First-principles data

1. NbW2MoS8 in P3m1: GFN1-xTB (tight binding) volume 17.0 Å^3/atom
2. spinel Co2SiO4, +1% strain applied along the [001] axis: PBE volume 9.7 Å^3/atom [experiment: unstrained Co2SiO4 (Pnma): volume = 10.54 Å³/atom (diffraction)]
3. ordered Hf0.75Ti0.25O2 in P-4m2: PBE volume 11.0 Å^3/atom
4. TaW2MoP4 in Cm, +0.8% biaxial strain in the (001) plane: PBEsol volume 14.7 Å^3/atom
5. fluorite-type ScH2: r2SCAN volume 9.1 Å^3/atom [experiment: volume = 9.12 Å³/atom (diffraction)]
6. ordered In0.25Sc0.5Al0.25N in P3m1: PET-OMAD-S (machine-learned potential) volume 13.5 Å^3/atom
7. Ge2OF2 in C2/m: LDA volume 14.5 Å^3/atom
8. sudburyite (PdSb) in P63/mmc: PBEsol volume 20.1 Å^3/atom [experiment: volume = 20.10 Å³/atom (diffraction)]
9. CdI2-type HfS2, biaxial ε_∥ = +2.4%, (0001) plane: PBE+D3(BJ) volume 22.3 Å^3/atom
10. Sb2AlNP2 in P3m1: PBEsol volume 20.9 Å^3/atom
11. B2 IrAl in Pm-3m: PBEsol volume 13.4 Å^3/atom
12. D022 TaAl3 in I4/mmm: PBEsol volume 15.6 Å^3/atom [experiment: volume = 15.75 Å³/atom (293 K, diffraction)]
13. α-Co in P63/mmc: PBE volume 10.9 Å^3/atom [experiment: volume = 11.07 Å³/atom (diffraction)]
14. BaSnCO in P3m1, at p = 3 GPa: PBE volume 21.0 Å^3/atom
15. Ba3HfZr2O9 in P4/mmm: PBEsol volume 14.5 Å^3/atom
16. TaV3O8 in Cmmm, biaxial ε_∥ = -0.8%, (100) plane: PET-OMat-S (machine-learned potential) volume 10.8 Å^3/atom